Calculated properties

| Crystal | Symmetry | System | Method | Remark | Result | experiment |
|---|---|---|---|---|---|---|
| B4 Mn3 | Immm | at a pressure of 16 GPa | r²SCAN | - | cell volume per atom 7.7 A^3/atom | B4 Mn3 (Immm) at ambient pressure: volume = 8.24 Å³/atom (diffraction) |
| ordered MnP0.25As0.75 | Pm | ε_[001] = +2.4%, uniaxial | HSE | - | calculated energy gap 0.00 eV | - |
| As4 Ga2 Sr3 | C2/m | ε_[010] = -0.5%, uniaxial | r²SCAN | - | length of lattice vector a 14.26 angstrom; b lattice parameter 4.228 angstrom; c-axis lattice parameter 10.18 angstrom; density 4.747 g/cm^3; mean NN distance 2.649 angstrom; d_min(As–first shell) 2.404 angstrom | unstrained As4 Ga2 Sr3 (C2/c): density = 4.847 g/cm³ (single crystal, 200 K, calculated from X-ray cell) |
| nitrogen(IV) oxide | P21/c | - | r²SCAN+D3(BJ) | doubtful | me* 4.19 m_0 | - |
| Co1 Rh3 Ta12 | Fm-3 | - | r²SCAN | - | heat of formation -0.28 eV/atom | - |
| Cu3 O12 Sr1 V4 | C2/m | - | PBE+U | - | cell volume per atom 10.3 A^3/atom | - |
| Sb2 Sc3 Te1 | P-3m1 | fixed Y3Sb2Te cell | r²SCAN | - | elastic tensor component C33 68.75 GPa; elastic tensor component C44 25.40 GPa; ν_VRH 0.184; longitudinal acoustic velocity (polycrystalline average) 3.816 km/s; polycrystalline transverse sound velocity 2.374 km/s; ΘD (elastic) 251.2 K | - |
| Au2 Se4 Si1 Zn1 | Pmn21 | ε_[001] = -1%, uniaxial | HSE | - | calculated energy gap 1.79 eV | - |
| Al1 In4 N4 Sb1 | R3m | - | GGA-PBEsol | - | calculated energy gap 0.00 eV | - |
| ordered LaP0.5As0.5 | P4/mmm | - | GGA-PBEsol | - | wavenumber of the lowest-lying optical phonon at the Brillouin zone centre (negative if imaginary) 83.28 cm⁻¹ | - |
| Ba1 Cu2 Ga2 | P4/nmm | - | MACE-MPA-0 (machine-learned potential) | - | heat of formation -0.24 eV/atom | - |
| Ca3 Ga3 O14 Si2 Ta1 | P321 | - | HSE | - | calculated direct band gap 5.963 eV | - |
| Co2 Ga2 Se5 | P-3m1 | fixed Mn2Ga2Se5 cell | PBEsol+DMFT | - | calculated energy gap 0.00 eV | - |
| Au2 Pb1 | Fm-3m | - | HSE | - | cell volume per atom 24.6 A^3/atom | Au2 Pb1 (Fd-3m): volume = 20.75 Å³/atom (diffraction) |
| Cu2SiS2Te | Imm2 | - | PET-OMAD-S (machine-learned potential) | - | cell volume per atom 19.6 A^3/atom | - |
| Cd4 Hg1 S6 Zn1 | P1 | - | Stillinger-Weber (force field) | - | bulk modulus B0 64 GPa | - |
| Be1 Pb2 Sn1 Te4 | P2/m | - | r²SCAN | - | average DOS within approximately ±0.2 eV of the Fermi level 0.060 states/eV per atom | - |
| Al5 Co2 Ni1 | I4mm | ε_[100] = +2.4%, uniaxial | EAM (force field) | - | cell volume per atom 12.5 A^3/atom | - |
| Fe2 Ni1 Pd1 | P4/mmm | - | r²SCAN+SOC | - | magnetization M 1.73 μB per atom | - |
| Sb4S3Se3 | - | sheet | r²SCAN | - | directionally averaged hole effective mass (harmonic mean) 0.350 m_0 | - |
| Ga1 In1 O6 Sc1 Ti1 | R3 | - | r²SCAN+rVV10 | - | heat of formation -2.72 eV/atom | - |
| S2 Se2 Ti1 W1 | P-6m2 | - | r²SCAN+rVV10 | doubtful: the average over energy may be far from the value at the Fermi level itself, and can even change the other way | average DOS within approximately ±0.2 eV of the Fermi level 0.422 states/eV per atom | - |
| N1 Ta1 V1 | P4/nmm | - | GGA-PBEsol | - | cell volume per atom 11.4 A^3/atom | - |
| AgCuAl2S4 | I-42m | at 15 GPa | HSE | - | volume change -13.12 % | - |
| ordered Ta2.5Nb0.5S4 | Pm | at a pressure of 3 GPa | r²SCAN | - | longest Ta bond length in the first coordination shell 2.840 angstrom; volume change -2.916 % | - |
| Ir6 Nb1 Ti1 | P-6m2 | - | PET-OMAD-S (machine-learned potential) | - | arithmetic mean of the Voigt and Reuss shear moduli 166.3 GPa; aggregate Young's modulus Y (VRH) 425.1 GPa; elastic tensor component C11 549.5 GPa; elastic tensor component C12 221.1 GPa; elastic tensor component C13 177.9 GPa; elastic tensor component C33 622.4 GPa | - |
| Bi1 Nb5 | Cmmm | - | PET-OMat-S (machine-learned potential) | - | heat of formation 0.08 eV/atom | - |
| HfWO5 | C2/m | +1% uniaxial strain along [001], other dimensions held | GGA-PBEsol | - | directionally averaged hole effective mass (harmonic mean) 2.206 m_0; E(ε) − E(0) 1.314 meV/atom; uniaxial stress (tension positive) 3.384 GPa | - |
| BaGaGeF | P4/nmm | - | GGA-PBEsol | - | heat of formation -1.72 eV/atom | - |
| CsCl-type IrAl | - | +1.5% (111) biaxial strain | optB88-vdW | - | cell volume per atom 14.2 A^3/atom | - |
| HfTi2Ga4 | Immm | at 8 GPa | OFR2 | - | average DOS within approximately ±0.2 eV of the Fermi level 0.435 states/eV per atom | - |
| C14H10N4O4 | P-1 | - | r²SCAN+D3(BJ) | - | cell volume per atom 10.1 A^3/atom | volume = 10.53 Å³/atom (298 K, diffraction) |